Simulation summary

At the PBE level, a (001)-oriented slab of Co (≈14-Å-thick layer) shows a density of states within about 0.2 eV of the Fermi energy of 1.133 states/eV per atom, a spin polarization near the Fermi level of -74.65 % and a max. atomic spin moment ms of 1.808 μB.

At the MEAM (force field) level, CoNiAl2(100) surface in No. 51 (6.1 Å thick film) shows a γ_surf of 1.7 J/m^2.

According to SCAN, a 2D sheet of BiSbSTe2 has an EA of 4.3 eV.

When Zr2N2S (P63/mmc) is measured, the optical gap is 2.9 eV (film, nanostructure, 99 nm, ellipsometry). At the B3LYP level, Zr2N2S in P63/mmc shows a calculated largest energy gap near the Fermi level of 1.896 eV and a calculated ε(lowest unoccupied) − ε(highest occupied) of 1.896 eV.

According to PBE+D3(BJ), a 2D sheet of HfZr2Se5Te in No. 8 (1L) has an electron work function of 5.0 eV.

According to PBEsol, Al4P3As in No. 38 has a formation enthalpy of -0.5 eV/atom.

According to r2SCAN, L12 Fe3Ge(111) surface (8.4 Å thick film) has a calculated VBM–CBM gap of 0.0 eV.

According to PET-OMAD-S+D3(BJ) (machine-learned potential), Zn3CdS4 in No. 215 has a volume per atom of 20 Å³ per atom.

According to HSE06, orthorhombic ZnSiN2 in Pna21 has a calculated VBM–CBM gap of 4.9 eV.

According to LAK, Si_{Sn} in alpha-Sn in No. 227 (1 out of 32) (remark: doubtful) has a density of states within about 0.4 eV of the Fermi energy of 0.044 states/eV per atom.

Experiment gives NiSi2 (Fm-3m) a work function of 5.03 eV. According to RPBE, CaF2-type NiSi2(111) surface (18.7 Å thick film) has an electron work function of 4.4 eV.

According to PBEsol, Al substituting for Ni in NiCuSb2 in P-3m1 (11.1% Al) has a density of states within about 0.4 eV of the Fermi energy of 0.400 states/eV per atom.

In experiments on Mn2V2O7 (phase not stated), the electron affinity is 3.9 eV (film, n-type, undoped, UPS and optical gap). According to PBE+U, beta-Mn2V2O7(110) surface in No. 12 (5.1 Å thick film) has an EA of 4.3 eV.

According to PBEsol, the (001) surface of Mo in Im-3m (9.5 Å film) has a density of states within about 0.2 eV of the Fermi energy of 0.958 states/eV per atom.

In experiments on MgO (Fm-3m), the ionisation energy is 6.7 eV (MIES). At the r2SCAN level, the (001) surface of MgO in Fm-3m (17.0 Å film) shows an ionisation energy of 5.5 eV.

At the MACE-MPA-0 (machine-learned potential) level, zinc-blende InAs in No. 216 shows a largest normal-mode wavenumber at the simulation cell's Brillouin-zone center of 206.0 1/cm.

When Ti (phase not stated) is measured, the mean surface energy is 1.7 J/m² (high temperature, printed temperature unit doubtful). At the PET-OMat-S (machine-learned potential) level, omega-phase Ti(0001) surface (14.9 Å thick film) shows a γ_surf of 1.8 J/m^2.

At the PBE+D3 level, CuAgZn4In2Se8 in No. 38 shows a volume per atom of 25 Å³ per atom.

According to PBEsol, C49-TiSi2(001) surface (3.6 Å thick film) has a ⟨dNN⟩ of 2.446 angstrom, a separation of the film's two opposite outermost atomic planes of 1.977 angstrom and a shortest interatomic contact of 2.365 angstrom.

According to r2SCAN, N_{O} (next to 2 Al and 1 Si) in Ga2Al2SiO8 in No. 8 (6.25% N doping) has a total magnetization of the cell of 1 μB and a max. atomic spin moment ms of 0.575 μB.

At the PBEsol level, marcasite CrSb2(010) surface (16.9 Å thick film) shows a total magnetic moment per atom of 0.9 μB/atom.

According to LDA, a 2D sheet of TiPBr in No. 156 (2L) (remark: doubtful) has an ionisation energy of 5.2 eV.

According to PBE, neutral V_{Si} (site 1 of 4) in Si in No. 2 (32-atom supercell, referenced to the pure elements) (remark: doubtful: it includes the strain energy of another functional's geometry) has a defect formation energy of 2.5 eV.

At the LDA level, CdSn5S6 in Pm shows a calculated largest energy gap near the Fermi level of 0.509 eV and a calculated ε(lowest unoccupied) − ε(highest occupied) of 0.509 eV.

When bulk Sn3SSe5 (alloy, P-3m1) is measured, the optical gap is 1.41 eV (300 K, piezoreflectance). At the HSE06@PBE level, a sheet of Sn3SSe5 in R3 (1 layer) shows a calculated minimum direct band gap of 1.869 eV.

According to r2SCAN+D3(BJ), a 2D sheet of bismuthinite (Bi2S3) in No. 62 (1L) has a reciprocal of the direction-averaged inverse hole effective mass of 0.619 mₑ.

At the HSE06@PBE level, Al2AsSb(11-20) surface in No. 156 (6.3 Å thick film) shows an ionisation energy of 5.4 eV.

In the lab, the (110) surface of Ta (Im-3m) shows a work function of 4.74 eV (single crystal, (110) face, recommended from several methods). According to BLYP, Ta(110) surface in No. 229 (9.3 Å thick film) has an electron work function of 4.3 eV.

According to PBEsol, BiSbTe3 in Cm has a density of states within about 0.4 eV of the Fermi energy of 0.171 states/eV per atom.

According to PBEsol, Zn_{Cu} in LiBeIrCu in No. 216 (1 out of 8) has a ΔE_sub of -0.3 eV.

According to GLLB-SC, Li3Cl2I(110) surface in No. 139 (11.0 Å thick film) has a calculated minimum direct band gap of 8.610 eV.

As measured, LiAlSe2 (Pna21) has a band gap of 3.6 eV (powder, optical band gap). According to HSE06, LiAlSe2 in No. 8 has a calculated VBM–CBM gap of 1.6 eV.